crystal & symmetry & theory & remark & volume per atom [Å³ per atom] & measured \\
\hline
BaLa4Mg & P4/mmm & SevenNet-l3i5 (machine-learned potential) & - & 37.7 & - \\
MnCrCo₂Ge₂ & No. 12 & GGA-PBEsol & - & 11.8 & - \\
Mo3WSi4Ge4 & Immm & PET-OMat-S (machine-learned potential) & - & 14.5 & - \\
V₁₁Mo & No. 71 & SevenNet-l3i5 (machine-learned potential) & - & 13.6 & - \\
NaGaTe₂ & No. 122 & r²SCAN & - & 33.7 & - \\
InGaAlN₂P & No. 5 & GGA-PBEsol & doubtful: it relaxed to a cell whose proportions differ from the given one's by over 8% & 15.1 & - \\
HfSnGe2O8 & Cmmm & r2SCAN+rVV10 & - & 10.7 & - \\
Ta₄TiNb₄ & No. 69 & HSE & - & 17.9 & - \\
InHBr & No. 12 & r²SCAN & - & 32.8 & - \\
Sc₂Mo₂BC₂ & No. 1 & r²SCAN & - & 13.4 & - \\
SrMg₅In₂ & No. 71 & GGA-PBEsol & doubtful: it relaxed to a cell whose proportions differ from the given one's by over 8% & 26.0 & - \\
GaAl₄As₂Sb₃ & No. 8 & MACE-MPA-0 (machine-learned potential) & - & 27.0 & - \\
SrGaTaO₅ & No. 15 & GGA-PBEsol & - & 13.6 & - \\
MgTe (magnesium telluride) & No. 225 & r²SCAN & - & 26.3 & MgTe (P63mc): volume 33.00 Å³/atom (diffraction) \\
Ti4W & P21/m & EAM (force field) & - & 17.4 & - \\
Ti2W2CN & I-4m2 & r²SCAN & - & 12.4 & - \\